Simulation summary

We ran vdW-DF-cx on antifluorite Mg2Sn [Fm-3m] and found that its softest optical mode frequency at q = 0 (negative if unstable) is 182.2 cm^-1.

In the lab, NaMo6Se8 (R-3) shows a = 9.572, c = 11.716 Å (300 K, diffraction). We ran GGA-PBEsol on Chevrel-phase NaMo6Se8 and found that its a-axis length is 9.474 Å, its unit cell dimension c is 11.72 Å, its ρ is 6.728 g/cm3, its mean distance to the closest neighbouring atom is 2.536 Å, its shortest Mo–X distance (X in the first shell) is 2.506 Å and its maximum distance from Mo to its first-shell neighbors is 2.743 Å.